Calculated properties

When Sn₂HgSe₃ [P3̄m1] is calculated with PET-OMat-S (machine-learned potential), the second-order elastic constant C44 is 2.69 GPa, the Hill-averaged Poisson ratio is 0.421, the vL (polycrystal) is 2.499 km/s, the polycrystalline shear wave velocity is 0.924 km/s and the ΘD (elastic) is 104.4 K. We ran DFT-PBE on Mn₂AlO₄ [Imma] (+1.5% biaxial strain in the (001) plane, other dimensions held) and found that its ⟨dNN⟩ is 1.878 Å, its shortest bond length from Mn to its first coordination sphere is 1.996 Å and its longest Mn–neighbour distance in the first coordination sphere is 2.196 Å. When B₂NP [P6̄m2] is calculated with PBE+D3(BJ), the formation energy is 0.2 eV atom⁻¹. We ran vdW-DF-cx on a 2D sheet of VPt₂Se₆ and found that its electron work function is 5.3 eV. When cubic trivanadium silicide (+0.5% biaxial strain in the (001) plane) is calculated with SevenNet-0 (machine-learned potential), the elastic strain energy is 0.519 meV per atom and the mean in-plane stress (negative in compression) is 1.264 GPa. Measurements on LaGaO3 (perovskite, Pnma) find a density of 7.208 g/cm³ (from unit-cell volume). When lanthanum gallate (LaGaO₃) [P6₃/mmc] is calculated with DFT-PBE, the density ρ is 5.886 g/cm³, the ⟨dNN⟩ is 2.039 Å, the unit-cell edge length a is 3.832 Å, the c is 11.39 Å and the mean bond length between the La site and its 6 nearest neighbours is 2.426 Å. When lanthanum yttrium oxide (LaYO₃) [P3̄m1] is calculated with HSEsol, the calculated minimum direct band gap is 5.417 eV. When zinc-blende titanium monocarbide is calculated with DFT-PBE (remark: without LO-TO splitting), the highest optical phonon frequency at Γ is 542 cm^-1. When cubic lead zirconium oxide [Pm3̄m] is calculated with RPBE, the me* is 0.27 m_e. When K₅NaSe₃ [P6̄2m] is calculated with PET-OMAD-S (machine-learned potential), the formation energy is -0.9 eV atom⁻¹. When Pb2SSe [R-3m] is calculated with DFT-PBEsol, the unit-cell edge length a is 4.244 Å, the c is 20.79 Å, the density ρ is 8.075 g/cm³ and the ⟨dNN⟩ is 2.981 Å. In experiments on unstrained BaTiO3 (P4mm), the electron mass is 6.5 m_e. We ran DFT-r2SCAN on orthorhombic perovskite barium titanium oxide (+3% uniaxial strain along [010]) and found that its me* is 0.90 m_e. We ran DFT-PBE on orthorhombic TiNiSi [Pnma] (+3% biaxial strain in the (100) plane) and found that its longest Ni–neighbour distance in the first coordination sphere is 2.894 Å and its lattice strain perpendicular to the (100) planes is -2.177 %. When Sc₂GeSiO₇ [Cm] is calculated with DFT-PBE, the density ρ is 3.718 g/cm³, the ⟨dNN⟩ is 1.764 Å, the unit-cell edge length a is 6.558 Å, the b lattice parameter is 8.691 Å, the c is 4.863 Å and the conventional unit cell angle β is 102.8 °. We ran PBE+D3 on LiAsSe₂ [C2/m] (started as C2/m) and found that its G_VRH is 19.21 GPa, its polycrystalline Young's modulus (Hill) is 46.80 GPa, its Hill-averaged Poisson ratio is 0.218, its vL (polycrystal) is 3.369 km/s, its polycrystalline shear wave velocity is 2.022 km/s and its ΘD (elastic) is 240.7 K. We ran HSE06@PBE on SrCaMoWO8 [I-4] (+1% biaxial strain in the (001) plane) and found that its calculated bandgap is 5.5 eV. Experiment gives FePt (P4/mmm) at ambient pressure a volume of 13.80 Å³/atom (diffraction). We ran DFT (LDA) on iron platinum (FePt) [P6̄m2] (at 8 GPa) and found that its average volume per atom is 13 Å³ per atom. When IrCoNiSi₆ [I4mm] (-1.5% biaxial strain in the (001) plane) is calculated with DFT-PBE, the DOS near EF (about ±0.2 eV) is 0.270 states/eV per atom, the elastic strain energy is 2.934 meV per atom and the mean in-plane stress (negative in compression) is -2.119 GPa. We ran DFT-PBEsol on Ga2AlPAs2 [I-4m2] (-3.6% biaxial strain in the (100) plane, other dimensions held) and found that its directionally averaged hole effective mass (harmonic mean) is 0.207 m_e, its elastic strain energy is 35.99 meV per atom and its mean in-plane stress (negative in compression) is -7.738 GPa. When ordered In₀.₂Sc₀.₈N [I4/m] is calculated with DFT-PBEsol, the εs is 43. We ran DFT-PBEsol on ReMoO₆ [P6/mmm] (+2% biaxial strain in the (10-10) plane) (remark: doubtful) and found that its DOS near EF (about ±0.4 eV) is 0.244 states/eV per atom and its elastic strain energy is 16.00 meV per atom. When CuCoAl₂ [P4/mmm] is calculated with PET-OMat-S (machine-learned potential), the second-order elastic constant C44 is 112.1 GPa, the Hill-averaged Poisson ratio is 0.309, the vL (polycrystal) is 6.200 km/s, the polycrystalline shear wave velocity is 3.259 km/s and the ΘD (elastic) is 469.2 K. We ran DFT-HSE06 on ordered VW₀.₅Mo₀.₅S₄ [P6̄m2] and found that its net magnetization is 0.2 μ_B/atom. When ZnS0.2Se0.8 (P63mc) is measured, the band gap is 2.84 eV (nanostructure, UV-vis absorption edge). We ran PBE+D3(BJ) on ordered ZnS₀.₂Se₀.₈ [R3m] (+1% biaxial strain in the (0001) plane, other dimensions held) and found that its calculated bandgap is 1.3 eV. We ran PBE+D3 on Ag2In [Pmm2] (-1.2% biaxial strain in the (100) plane) and found that its DOS near EF (about ±0.4 eV) is 0.291 states/eV per atom and its mean in-plane stress (negative in compression) is -1.505 GPa. When TiVGe₄ [F222] is calculated with PET-OMat-S (machine-learned potential), the average volume per atom is 16 Å³ per atom. We ran DFT-PBEsol on hafnium monosilicide (HfSi) [Cmcm] and found that its DOS near EF (about ±0.4 eV) is 0.373 states/eV per atom. We ran PET-OMat-S (machine-learned potential) on eskolaite (chromic oxide) (+2.4% shear strain between [11-20] and [1-100]) and found that its elastic strain energy is 1.862 meV per atom and its shearing stress is 2.441 GPa. In the lab, GeTe (Fm-3m) shows a volume of 26.81 Å³/atom (diffraction). We ran PET-OMat-S (machine-learned potential) on GeTe [F-43m] and found that its average volume per atom is 39 Å³ per atom. We ran DFT-PBEsol on ZrGe₃O₈ [C222] (-1% biaxial strain in the (100) plane) and found that its me* is 0.40 m_e. When a sheet of CdBr2 (+0.75% biaxial strain in its plane) is calculated with DFT-PBEsol, the VBM depth below vacuum is 7.2 eV. When a 2D sheet of iron(II) chloride (FeCl₂) is calculated with DFT-PBEsol, the formation energy is -0.7 eV atom⁻¹.